Within PBE+U, SrEu2As4 [Fdd2] is found to have a volume of 28.5 Å3/atom.
Within PET-OMat-S (machine-learned potential), W2MoO9 [Cmmm] (ε_[010] = -1.5%, uniaxial) is found to have a volume of 15.3 Å3/atom.
Within DFT-PBE, lanthana [P6/mmm] (relaxed from P321) is found to have a volume of 23.1 Å3/atom. In experiments on La2O3 (Ia-3), the volume is 18.62 Å³/atom (diffraction).
rock-salt tin monoselenide [Fm-3m] was studied in DFT-PBEsol, where its volume equals 26.2 Å3/atom. Experimentally, SnSe (Fm-3m) has a volume of 27.27 Å³/atom (diffraction).